Calculated properties

At the MACE-MPA-0 (machine-learned potential) level, TiNbO4 (R-3m) shows an elastic constant C44 of 138.0 GPa, a Poisson's ratio (Hill average) of 0.380, a longitudinal speed of sound in a polycrystal of 7.548 km/s, a transverse speed of sound in a polycrystal of 3.316 km/s and an elastic Debye temperature of 514.0 K. At the MACE-MPA-0 (machine-learned potential) level, ordered Pd2Ge0.5Si0.5 (P-6) shows an elastic constant C44 of 75.72 GPa, a Poisson's ratio (Hill average) of 0.361, a longitudinal speed of sound in a polycrystal of 4.842 km/s, a transverse speed of sound in a polycrystal of 2.259 km/s and an elastic Debye temperature of 307.4 K. At the PET-OMAD-S (machine-learned potential) level, ZrNbN2 (P3m1) shows an elastic constant C44 of 185.8 GPa, a Poisson's ratio (Hill average) of 0.288, a longitudinal speed of sound in a polycrystal of 7.374 km/s, a transverse speed of sound in a polycrystal of 4.026 km/s and an elastic Debye temperature of 599.0 K. According to PET-MAD-S 1.6 (machine-learned potential), ordered Na0.8Li0.2H (I4/mmm) has an elastic constant C44 of 25.01 GPa. According to MACE-MPA-0 (machine-learned potential), La2ScTiO6 (P4/mmm) has an elastic constant C44 of 75.31 GPa, a Poisson's ratio (Hill average) of 0.293, a longitudinal speed of sound in a polycrystal of 7.001 km/s, a transverse speed of sound in a polycrystal of 3.788 km/s and an elastic Debye temperature of 537.7 K. At the DFT-PBEsol level, anti-La2O3-type Mg3Sb2 shows an elastic constant C44 of 17.16 GPa, a Poisson's ratio (Hill average) of 0.314, a longitudinal speed of sound in a polycrystal of 4.179 km/s, a transverse speed of sound in a polycrystal of 2.175 km/s and an elastic Debye temperature of 245.2 K. When it is measured, the longitudinal speed of sound is 3.79 km/s, the transverse speed of sound is 1.984 km/s (polycrystal, resonant ultrasound spectroscopy) and the Debye temperature is 241 K (single crystal, calorimetric, T^3 term of low-temperature heat capacity). At the PET-OMat-S (machine-learned potential) level, Ca2MnZnO6 (P4/mmm) shows an elastic constant C44 of 31.04 GPa. At the EAM (force field) level, Co2PtNi2 (R3m) shows an elastic constant C44 of 56.20 GPa. At the PET-OMAD-S+D3(BJ) (machine-learned potential) level, γ-gallium selenide shows an elastic constant C44 of 14.64 GPa. At the PET-MAD-S 1.6 (machine-learned potential) level, wurtzite HgTe (P63mc) shows an elastic constant C44 of 11.24 GPa, a Poisson's ratio (Hill average) of 0.342, a longitudinal speed of sound in a polycrystal of 2.749 km/s, a transverse speed of sound in a polycrystal of 1.349 km/s and an elastic Debye temperature of 137.1 K. In the lab, HgTe (F-43m) shows a Poisson's ratio of 0.344 (isotropic average of measured elastic constants) and a longitudinal speed of sound of 2.76 km/s (298 K). In the lab, HgTe (sphalerite, F-43m) shows a Debye temperature of 141 K. According to MACE-MPA-0 (machine-learned potential), Ta2Mo4Co7 (R3m) has an elastic constant C44 of 77.72 GPa, a Poisson's ratio (Hill average) of 0.322, a longitudinal speed of sound in a polycrystal of 5.443 km/s, a transverse speed of sound in a polycrystal of 2.790 km/s and an elastic Debye temperature of 396.1 K. At the PET-OMAD-S (machine-learned potential) level, AlBPSb (R3m) shows an elastic constant C44 of 42.62 GPa, a Poisson's ratio (Hill average) of 0.249, a Vickers hardness (empirical estimate) of 7.892 GPa, a longitudinal speed of sound in a polycrystal of 6.166 km/s, a transverse speed of sound in a polycrystal of 3.562 km/s and an elastic Debye temperature of 439.7 K. According to DFT-PBE, rock-salt lanthanum monosulfide (Fm-3m) has an elastic constant C44 of 23.99 GPa, a Poisson's ratio (Hill average) of 0.284, a longitudinal speed of sound in a polycrystal of 4.920 km/s, a transverse speed of sound in a polycrystal of 2.701 km/s and an elastic Debye temperature of 304.9 K. Experiment gives it a Debye temperature of 276 K (calorimetric, low-temperature specific heat). According to DFT-PBEsol, GaAlAsSb (P3m1) has an elastic constant C44 of 26.03 GPa. According to SevenNet-l3i5 (machine-learned potential), W2CuNiAl8 (P4/mmm) has an elastic constant C44 of 58.91 GPa. At the DFT-r2SCAN level, B2 AuZn (Pm-3m) shows an elastic constant C44 of 51.77 GPa and a Poisson's ratio (Hill average) of 0.415. In experiments on it, the C44 is 54.52 GPa (single crystal, ultrasonic pulse echo). According to PET-MAD-S 1.6 (machine-learned potential), In2AlNAs2 (I-4m2) has an elastic constant C44 of 45.64 GPa, a Poisson's ratio (Hill average) of 0.300, a Vickers hardness (empirical estimate) of 5.511 GPa, a longitudinal speed of sound in a polycrystal of 4.893 km/s, a transverse speed of sound in a polycrystal of 2.614 km/s and an elastic Debye temperature of 311.2 K. At the SevenNet-0 (machine-learned potential) level, LuSiGeTaO8 (I-4m2) shows an elastic constant C44 of 62.13 GPa, a Poisson's ratio (Hill average) of 0.320, a longitudinal speed of sound in a polycrystal of 6.498 km/s, a transverse speed of sound in a polycrystal of 3.341 km/s and an elastic Debye temperature of 493.5 K. According to SevenNet-0+D3(BJ) (machine-learned potential), wurtzite ZnSe (P63mc) (started as wurtzite) has an elastic constant C44 of 19.50 GPa, a Poisson's ratio (Hill average) of 0.343, a longitudinal speed of sound in a polycrystal of 4.224 km/s, a transverse speed of sound in a polycrystal of 2.065 km/s and an elastic Debye temperature of 243.6 K. Measurements on ZnSe (F-43m) find a longitudinal speed of sound of 4.27 km/s (298 K), a transverse speed of sound of 2.46 km/s and a Debye temperature of 275 K (low-temperature limit). Measurements on ZnSe (sphalerite, F-43m) find a Poisson's ratio of 0.28 (CVD material). At the DFT-PBEsol level, Al2NP (R3m) shows an elastic constant C44 of 48.50 GPa, a Poisson's ratio (Hill average) of 0.297, a Vickers hardness (empirical estimate) of 8.058 GPa, a longitudinal speed of sound in a polycrystal of 8.201 km/s, a transverse speed of sound in a polycrystal of 4.406 km/s and an elastic Debye temperature of 594.7 K. According to PET-OMat-S (machine-learned potential), K3Co2Cl7 (I4/mmm) has an elastic constant C44 of 8.87 GPa, a Poisson's ratio (Hill average) of 0.314, a longitudinal speed of sound in a polycrystal of 3.980 km/s, a transverse speed of sound in a polycrystal of 2.074 km/s and an elastic Debye temperature of 234.6 K. According to PET-MAD-S 1.6 (machine-learned potential), Zn3STe2 (I4/mmm) has an elastic constant C44 of 28.69 GPa. According to SevenNet-0 (machine-learned potential), Zr2NTe (P4/mmm) has an elastic constant C44 of 40.26 GPa, a Poisson's ratio (Hill average) of 0.315, a longitudinal speed of sound in a polycrystal of 5.647 km/s, a transverse speed of sound in a polycrystal of 2.932 km/s and an elastic Debye temperature of 364.8 K. According to DFT-PBE, Cu (copper) has an elastic constant C44 of 77.41 GPa, a Poisson's ratio (Hill average) of 0.340, a longitudinal speed of sound in a polycrystal of 4.848 km/s, a transverse speed of sound in a polycrystal of 2.385 km/s and an elastic Debye temperature of 347.8 K. Experimentally, it has a C44 of 75.1 GPa (fcc, single crystal, 298 K), a Poisson's ratio of 0.33 (fcc, approximate), a longitudinal speed of sound of 4600 m/s (293 K), a transverse speed of sound of 2325 m/s (fcc) and a Debye temperature of 344 K (fcc, 0 K, from elastic constants).